Calculated properties

Al₂CS in R3m
functional: HSE06@PBE
computed smallest direct gap: 2.792 eV

antifluorite potassium selenide(111) in Fm3̄m, 4.3 Å thick film
functional: HSE06@PBE
computed smallest direct gap: 2.893 eV

hexagonal molybdenum ditelluride, ultrathin sheet, 1 monolayer
functional: DFT-LDA
electron affinity: 3.90 eV
experimental value: MoTe2 (P63/mmc): electron affinity 4.14 eV (film, 5.6 nm, UPS valence edge combined with the Tauc gap)

HfZrN2Cl2 in R3m, sheet, 3 layers
functional: optB88-vdW
remark: doubtful
electron affinity: 4.85 eV

AlInN₆Sc₄ in Pm
functional: DFT (PBEsol)
volume: 10.9 Å³ per atom

NbP in I41md, (110) surface, 8.2 Å film
functional: DFT (PBEsol)
work function: 4.00 eV

AlCu₂InO₄ in Pnnm
functional: revPBE
computed band gap: 0.94 eV

ordered In₀.₅Ga₀.₅N in Cm
functional: GLLB-SC
computed band gap: 1.06 eV
experimental value: In0.5Ga0.5N (alloy, wurtzite, P63mc): band gap 1.75 eV (film, 295 K, optical absorption)

4H-zinc sulphide, Cd(Zn) center (site 1 of 2), 1 out of 16
functional: DFT (PBEsol)
computed widest gap near the Fermi level: 1.810 eV
computed gap between filled and empty levels: 1.810 eV
experimental value: undoped ZnS (4H, P63mc): band gap 3.85 eV

Co₂Si₂Zr in I4/mmm, Mn(Co) center, 1 out of 10
functional: DFT (PBE)
remark: doubtful: it includes the strain energy of another functional's geometry
substitution energy: 0.73 eV

MgO in Fm-3m, (110) surface, 13.5 Å film
functional: HSEsol
ionization potential: 5.82 eV
experimental value: MgO (Fm-3m): ionisation energy 9.1 eV (UPS)

Ga₂InO₆Sc in R3
functional: DFT (PBEsol)
elastic Debye temperature: 544.8 K